First-principles data

PBE run on layered lithium cobalt oxide finished: atomic volume = 8 Å³ per atom [experiment: volume 8.04 Å³/atom (298 K, diffraction)]
PBEsol run on ordered W₀.₇₅Mo₀.₂₅O₃ (I4mm), at 12 GPa finished: atomic volume = 13 Å³ per atom
PBE+D3(BJ) run on W2S3Se (P-6m2) finished: atomic volume = 18 Å³ per atom
AM05 run on BeHg₂Zn₂O₅ (C2/m) finished: atomic volume = 12 Å³ per atom
PBE run on ordered In₁.₅Al₀.₅O₃ (R3) finished: atomic volume = 12 Å³ per atom
r2SCAN run on PbSn₃S₄ (R-3m), at 1.5 GPa finished: atomic volume = 24 Å³ per atom
PBE run on scandium niobate (P-4m2), at 10 GPa finished: atomic volume = 10 Å³ per atom
PBE run on cubic tungsten trioxide, +1.5% biaxial strain in the (001) plane finished: atomic volume = 14 Å³ per atom [experiment: unstrained WO3 (P21/c): volume 13.22 Å³/atom (diffraction)]
PBEsol run on MgZnAl₄Te₈ (F-43m) finished: atomic volume = 28 Å³ per atom
rev-vdW-DF2 run on WReSe₂Te₂ (P3m1) finished: atomic volume = 23 Å³ per atom
PET-OMat-S (machine-learned potential) run on H12CrP4Cl2I (C2/m) finished: atomic volume = 20 Å³ per atom
PBE run on BaPbZr₂O₆ (Pmm2), -1.5% biaxial strain in the (010) plane finished: atomic volume = 15 Å³ per atom
PET-OMat-S (machine-learned potential) run on LaCeCu2Sn2 (P-6m2) finished: atomic volume = 24 Å³ per atom
PET-OMAD-S (machine-learned potential) run on AgScO₂ (P6₃/mmc) finished: atomic volume = 14 Å³ per atom
PBEsol run on Co₃Pt₂Ni₃ (P-4m2) finished: atomic volume = 12 Å³ per atom
SevenNet-l3i5+D3(BJ) (machine-learned potential) run on CeCuSnH (P-3m1) finished: atomic volume = 17 Å³ per atom